DFT results

When CuFeSe<sub>2</sub> (P-42m) is calculated with HSE06, the calculated band gap is 1.5 eV.
When B11 TiAu (P4/nmm) is calculated with r2SCAN, corrected for spin-orbit coupling, the formation energy is -0.5 eV/atom.
In the lab, CrBr3 (R-3) shows a saturation moment per atom of 0.75 μB. We ran rVV10 on rhombohedral CrBr<sub>3</sub> and found that its net magnetic moment is 0.8 μB/atom.
In experiments on Ca5(BO3)3F (Cm), the volume is 12.59 Å³/atom (diffraction). We ran PBEsol on Ca<sub>5</sub>(BO<sub>3</sub>)<sub>3</sub>F (Cm) and found that its volume is 12 Å³/atom.
Experiment gives KI (Fm-3m) a bulk modulus of 12.7 GPa (4.2 K). When NaCl-type KI is calculated with revPBE+D3, the bulk modulus is 12 GPa.
When NaYTe<sub>4</sub>O<sub>10</sub> (P4<sub>2</sub>/nbc) (structure from r2SCAN relaxation) is calculated with CAM-B3LYP, the calculated band gap is 7.5 eV.
Experiment gives YAlO3 (P63/mmc) a = 3.68, c = 10.52 Å (diffraction). When hexagonal YAlO<sub>3</sub> (P6<sub>3</sub>/mmc) is calculated with vdW-DF-cx, the lattice constant a is 3.450 Å and the lattice constant c is 11.412 Å.
When Li<sub>2</sub>SO<sub>4</sub>·H<sub>2</sub>O (P2<sub>1</sub>) (structure from r2SCAN relaxation) is calculated with evGW0, the calculated band gap is 10.2 eV.